Computed values

B2NP (R3m), +1% biaxial strain in the (0001) plane
functional: DFT (PBE)
V/N: 9.0 A^3/atom

CoFe (Pm-3m), under 6 GPa
functional: revPBE
V/N: 11.5 A^3/atom
experimental value: CoFe (Pm-3m) at ambient pressure: volume 11.66 Å³/atom (diffraction)

TaNb3P4 (P1), P1 order with 44% unlike pairs
functional: DFT (PBE)
V/N: 15.9 A^3/atom

Sr2RuSnO6 (I4/m)
functional: MACE-MPA-0 (machine-learned potential)
remark: not the ground state
V/N: 13.2 A^3/atom

Hg2STe (P3m1), (0001) plane strained biaxially by +1%
functional: DFT-LDA
V/N: 29.3 A^3/atom

21R-SiC (R3m)
functional: MACE-MPA-0 (machine-learned potential)
V/N: 10.6 A^3/atom
experimental value: SiC (P3m1): volume 10.34 Å³/atom (diffraction)

B2 nickel monoaluminide
functional: r2SCAN meta-GGA
V/N: 11.7 A^3/atom
experimental value: volume 11.96 Å³/atom (diffraction)

Cu2CdHfO4 (P-3m1)
functional: r2SCAN meta-GGA
V/N: 14.0 A^3/atom

MnSnTa2O8 (C2/m)
functional: DFT (PBEsol)
V/N: 14.4 A^3/atom

Ni4MgGe (P-6m2)
functional: DFT (PBEsol)
V/N: 11.7 A^3/atom

Cd3ZnTe4 (Pm)
functional: Stillinger-Weber (force field)
V/N: 32.5 A^3/atom

yuanjiangite (AuSn), (11-20) plane strained biaxially by -3%
functional: DFT (PBEsol)
V/N: 22.0 A^3/atom
experimental value: unstrained AuSn (P63/mmc): volume 22.35 Å³/atom (diffraction)